DFT results

| formula | space group | case | expt. | functional | result |
|---|---|---|---|---|---|
| molybdenum(IV) telluride | - | freestanding sheet, uniaxial strain of +2% in the sheet plane, transverse to the shortest primitive vector, no Poisson relaxation | - | PBE | strain energy Es 4.259 meV/atom; uniaxial stress (tension positive) 1.721 N/m |
| alpha-quartz silicon(IV) oxide | P3_221 | - | formation enthalpy = -910.9 kJ/mol (298 K, Kubaschewski thermochemical tables) | rVV10 | E_f -2.90 eV atom⁻¹ |
| In1 N2 Sc1 | Pna2_1 | - | - | PET-MAD-S 1.6 (machine-learned potential) | E_f -1.02 eV atom⁻¹ |
| NaNbN2 | R-3m | - | a = 3.144, c = 16.942 Å (single crystal, single-crystal diffraction) | PBEsol | mass density 5.077 g cm⁻³; mean nearest-neighbour (NN) spacing 2.197 Å; unit-cell edge length a 3.107 Å; c 16.89 Å; ⟨d⟩ from the Nb site to its 6 NNs 2.099 Å |
| Ge1 Si1 W1 | Cm | biaxial ε∥ = +1%, (001) plane | - | PBE | volume per atom 14.8 A^3/atom |
| europium monoselenide | Fm-3m | using the EuS cell parameters | unstrained EuSe (rock salt, Fm-3m): saturation moment per atom = 3.5 μB (0 K, saturation magnetisation) | LDA | magnetic moment 3.43 Bohr magnetons per atom |
| Fe2 Th1 | Fd-3m | moments aligned ferromagnetically | - | WC | N(E) within ~0.2 eV of EF 1.368 states/eV per atom; spin polarisation near the Fermi level -51.64 %; largest on-site spin moment 1.629 μB |
| Fe1 Mn1 Ni2 | P4/mmm | - | - | PBEsol | N(E) within ~0.4 eV of EF 0.972 states/eV per atom; largest on-site spin moment 2.741 μB |